Computed values

When Ag3AsS2Te2 in #5 is calculated with HSE06, the computed E_g^dir is 1.009 eV.
We ran r2SCAN on LiCd2GaS4 in #121 (under biaxial strain of +3% in the (001) plane, other dimensions fixed) and found that its lowest zone-center optical phonon frequency (negative if imaginary) is 66.35 1/cm.
We ran r2SCAN on ilmenite-type LiNbO3 in R-3 and found that its unit cell dimension a is 5.209 Å, its lattice parameter c is 14.22 Å, its D_calc is 4.408 g cm⁻³, its mean nearest-neighbour distance is 1.936 Å, its shortest Li–X distance (X in the first shell) is 2.143 Å and its d_max from Li to its first coordination shell is 2.249 Å. When it is measured, a = 5.212, c = 14.356 Å (diffraction). When LiNbO3 (R3c) is measured, the density is 4.64 g/cm³ (298 K).
We ran HSE06 on LaNdRh4Pt6 in #71 and found that its computed E_gap is 0.0 eV.